Simulation summary

AuBa3O in C2/m, monoclinic by r2SCAN+rVV10 => cell volume per atom 35.5 Å3/atom
ordered Ta2.5Nb0.5Rh in P-4m2, tetragonal by r2SCAN meta-GGA => cell volume per atom 17.0 Å3/atom
Cu6As in R-3m, rhombohedral by r2SCAN meta-GGA => cell volume per atom 12.3 Å3/atom
AlNa3S3 in P21/c, monoclinic by r2SCAN meta-GGA => cell volume per atom 22.0 Å3/atom [expt.: volume = 22.22 Å³/atom (diffraction)]
triplite LiCuSO4F by r2SCAN meta-GGA => cell volume per atom 10.9 Å3/atom
Mn2FePt8 in C2/m by r2SCAN meta-GGA => cell volume per atom 14.9 Å3/atom
CuRh15Fe4 in P4/mmm, tetragonal by r2SCAN meta-GGA => cell volume per atom 13.4 Å3/atom
Bi3Ca in Cmcm, orthorhombic by r2SCAN+rVV10 => cell volume per atom 31.4 Å3/atom
In2YGeTe4 in P2/m, monoclinic by r2SCAN+rVV10 => cell volume per atom 30.4 Å3/atom
PdRhMgGe in F-43m, cubic by r2SCAN meta-GGA => cell volume per atom 14.5 Å3/atom
ScFe3Ge2 in P63/mmc by r2SCAN meta-GGA => cell volume per atom 14.8 Å3/atom
Rb2Li2ZrSe4 in C2/m by r2SCAN+rVV10 => cell volume per atom 25.3 Å3/atom
Ti4Y2Si3N3 in C2/c, monoclinic by r2SCAN meta-GGA => cell volume per atom 13.9 Å3/atom
Sn3Np in Pm-3m, cubic by r2SCAN meta-GGA => cell volume per atom 25.7 Å3/atom [expt.: volume = 24.77 Å³/atom (diffraction)]
Cu6Y2LaBa3O14 in Fmm2, orthorhombic by r2SCAN meta-GGA => cell volume per atom 13.1 Å3/atom
RuY3La in Cm, monoclinic by r2SCAN meta-GGA => cell volume per atom 29.4 Å3/atom
ZrKPS5 in C2/m, monoclinic by r2SCAN+rVV10 => cell volume per atom 25.9 Å3/atom
Ir2RhMg in Imm2, orthorhombic by r2SCAN meta-GGA => cell volume per atom 14.3 Å3/atom
ZrAgTlSeS2 in P21/m, monoclinic by r2SCAN meta-GGA => cell volume per atom 24.3 Å3/atom
Pu2CuNaO8 in P-1, triclinic by r2SCAN meta-GGA => cell volume per atom 12.7 Å3/atom
Tl2GeCl4 in I4/mmm, tetragonal by r2SCAN+rVV10 => cell volume per atom 29.5 Å3/atom
MnPdCu4 in C2/m by r2SCAN meta-GGA => cell volume per atom 12.6 Å3/atom
Y2O3 in P21/m by r2SCAN meta-GGA => cell volume per atom 13.7 Å3/atom [expt.: Y2O3 (Ia-3): volume = 14.81 Å³/atom (diffraction)]
Cu2BeSnTe4 in I-4 by r2SCAN+rVV10 => cell volume per atom 26.6 Å3/atom
Ni3TaSe4 in P-43m, cubic by r2SCAN meta-GGA => cell volume per atom 21.0 Å3/atom
VPaCd2O6 in R3, rhombohedral by r2SCAN meta-GGA => cell volume per atom 13.0 Å3/atom
C12H6N2S4 in P21/c by r2SCAN+rVV10 => cell volume per atom 12.4 Å3/atom [expt.: volume = 12.81 Å³/atom (293 K, diffraction)]
C10H16MnO9S in P21, monoclinic by r2SCAN+rVV10 => cell volume per atom 9.0 Å3/atom
Pd3Pt2In2 in C2/m by r2SCAN meta-GGA => cell volume per atom 16.3 Å3/atom
SnMnZnO4 in P4122, tetragonal by r2SCAN+U => cell volume per atom 12.0 Å3/atom
PaCsBr6 in R-3m, rhombohedral by r2SCAN+rVV10 => cell volume per atom 40.9 Å3/atom
Zn7Cu2Ni2 in Imm2, orthorhombic by r2SCAN meta-GGA => cell volume per atom 12.8 Å3/atom